Calculated properties

C6H6ClN5 (P21) was studied in r2SCAN+rVV10, where its cell volume per atom equals 10.6 Å^3/atom. When it is measured, the volume is 11.12 Å³/atom (298 K, diffraction).

Within r2SCAN meta-GGA, K2HBO2 (Cmc21) is found to have a cell volume per atom of 15.2 Å^3/atom.

Y3Ni2AuIn3 (P-62m) was studied in r2SCAN meta-GGA, where its cell volume per atom equals 21.1 Å^3/atom.

HfTa2Cr8Al (P3m1) was studied in r2SCAN meta-GGA, where its cell volume per atom equals 13.6 Å^3/atom.

(H3O)Fe(AsF6)2F (Pnma) was studied in r2SCAN+U+rVV10, where its cell volume per atom equals 11.4 Å^3/atom.

Within r2SCAN+U, Mn3V2Si3O12 (P-1) is found to have a cell volume per atom of 10.4 Å^3/atom. Measurements on Mn3V2Si3O12 (Ia-3d) find a volume of 10.35 Å³/atom (diffraction).

Ir2Cu3 (R-3m) was studied in r2SCAN meta-GGA, where its cell volume per atom equals 12.8 Å^3/atom.

Within r2SCAN meta-GGA, La5Rh2Ge5 (C2/m) is found to have a cell volume per atom of 24.9 Å^3/atom.